## zinc-blende cuprous chloride
r2SCAN+U results
density: 4.28 g/cm³
measured: density = 4.14 g/cm³ (γ, zincblende)

## Mg$_{3}$InB (Pm-3m)
DFT-r2SCAN results
volume: 19.7 Å³ per atom

## Na$_{2}$NiFeO$_{4}$ (P-1), gap: own, wavelength: 589, thickness: 500
r2SCAN+U with independent particles and r2SCAN+U's gap, at long wavelengths results
long-wave refractive index by independent particles: 2.41
long-wave birefringence by independent particles: 0.559

## BaCuAs (P63/mmc)
DFT-r2SCAN results
magnetic moment: 0.00 μB per atom

## ferric arsenate (F-43m)
r2SCAN+U results
largest atomic moment: 3.83 μB
magnetisation: 0.00 T
lead of parallel spins over the best other order: -33 meV per magnetic atom
measured: FeAsO4 (P21/c): ordered moment = 4.01 μB (for Fe, 4.2 K, time-of-flight neutron powder diffraction)

## Li$_{3}$Mg$_{2}$Hg$_{2}$ (R-3m)
DFT-r2SCAN results
formation energy: -0.28 eV per atom

## potassium aluminum tetrafluoride (P4/mbm)
r2SCAN+rVV10 results
density: 3.09 g/cm³
energy above competing phases: -17 meV/atom
cohesive energy: 5.06 eV/atom

## LuY$_{2}$Mg$_{3}$Cu$_{3}$ (Amm2)
DFT-r2SCAN results
shear modulus: 23.2 GPa
Young's modulus: 62 GPa

## BaWF$_{6}$ (C2/m)
r2SCAN+U results
remark: the magnetic order is undecided
largest atomic moment: 0.92 μB
magnetisation: 0.19 T
lead of parallel spins over the best other order: 0.0 meV per magnetic atom

## Cs$_{5}$Co$_{2}$F$_{12}$ (P2/m)
r2SCAN+U results
density: 4.36 g/cm³

## BiScSe$_{3}$ (Pnma)
DFT-HSE06 results
calculated least direct gap: 1.78 eV

## NbVF$_{6}$ (Fm-3m)
DFT-PBE results
largest atomic moment: 1.97 μB
magnetisation: 0.00 T
size of the spin polarisation at Fermi level: 0.0 %
lead of parallel spins over the best other order: -46 meV per magnetic atom

## FeSi-type PdGa
DFT-PBE results
shear modulus: 50.9 GPa
Young's modulus: 135 GPa

## thallium(I) selenite (Cm)
r2SCAN+rVV10 results
formation energy: -0.93 eV per atom

## strontium molybdate (I222)
DFT-r2SCAN results
magnetic moment: 0.00 μB per atom

## CmNiAl2 (Cmcm)
DFT-r2SCAN results
largest atomic moment: 6.80 μB
magnetisation: 1.18 T
size of the spin polarisation at Fermi level: 35 %
lead of parallel spins over the best other order: 13 meV per magnetic atom